According to PET-MAD-S 1.6 (machine-learned potential), Sc2Rh6B in Fm-3m has a volume of 14 Å³/atom.
According to PBEsol, Sr4SSe3 in R-3m has a static dielectric constant of 12.
According to PBEsol, W4Nb3Mo in Cm ((001) in-plane biaxial strain of +1.5%) (remark: without LO-TO splitting) has a highest zone-center phonon frequency of 270 cm-1.
According to r2SCAN, Cs4PI in R-3m (remark: without LO-TO splitting) has a highest zone-center phonon frequency of 177 cm-1.
At the rSCAN level, TaIrRhIn in I-4m2 (using the ZrIrRhIn cell parameters) shows a density of states within about 0.2 eV of the Fermi level of 0.754 states/eV per atom and a mean Fermi velocity of 2.432 10⁵ m/s.
At the rVV10 level, CaAgTeCl in R-3m shows an elastic constant C13 of 35.12 GPa, an elastic constant C33 of 59.52 GPa, an elastic constant C44 of 16.88 GPa and a Poisson's ratio (Hill average) of 0.351.
According to SevenNet-0 (machine-learned potential), ZnNi4AlP in P4/mmm has an elastic constant C44 of 38.44 GPa, a Poisson's ratio (Hill average) of 0.385, a longitudinal speed of sound in a polycrystal of 5.559 km/s, a transverse speed of sound in a polycrystal of 2.404 km/s and an elastic Debye temperature of 352.3 K.
According to PBEsol+U+SOC, CuV2O6 in P-1 has a largest spin moment on one atom of 0.648 μB and a largest orbital moment on one atom, in size of 0.086 μB. As measured, it has an ordered moment of 0.72 μB (for Cu, assuming one of two possible magnetic structures, extrapolated to 0 K, by neutron diffraction, on a powder).